DFT results

formula, symmetry, case, functional, remark, result, experiment
trigonal AuCuSn2, P-3m1, "(10-10)-oriented surface, 11.2 Å thick", DFT-PBEsol, -, work function 4.30 eV, -
orthorhombic CdO4Zn3, Amm2, -, HSE06+D3(BJ)-ATM, -, calculated band gap 1.94 eV, "CdO4Zn3 (alloy, P63mc): band gap = 2.46 eV (film, near-band-edge luminescence)"
La4N3H3, P2/m, "(100) surface, 12.0 Å film", DFT-PBEsol, -, ionization energy 3.97 eV, -
Al8As7P, P3m1, -, DFT-PBEsol, -, mean electron effective mass 0.30 m_e, -
cubic K3Sb, -, "(110)-oriented surface, 5.9 Å thick", HSE06@PBE, -, electron affinity 1.88 eV, "K3Sb (cubic, Fm-3m): electron affinity = 0.9 eV (p-type photocathode)"
orthorhombic GeSi3, Pmc21, "indium at the germanium position (In_Ge), substitution level 1/8", DFT-PBEsol, -, substitution energy 1.14 eV, -
GaAl5N6, Cm, -, HSE06@PBE, -, calculated widest gap near the Fermi level 4.884 eV; calculated gap between filled and empty levels 4.884 eV, -
Ge2SSe3, -, "neutral missing selenium atom (v_Se) (site 1 of 3) in a sheet, 36-site supercell", PBE+D3, doubtful, work function 5.15 eV, -